Computed values

formula	symmetry	theory	result	experiment
2H-Au	-	optB88-vdW	calculated band-gap energy 0.00 eV	Au (Fm-3m): band gap = 0 eV (a metal, no gap)
monoclinic Sc2Pd2Zn intermetallic	C2/m, monoclinic	HSE	N(E) within ~0.4 eV of E_F 0.504 states/eV per atom	-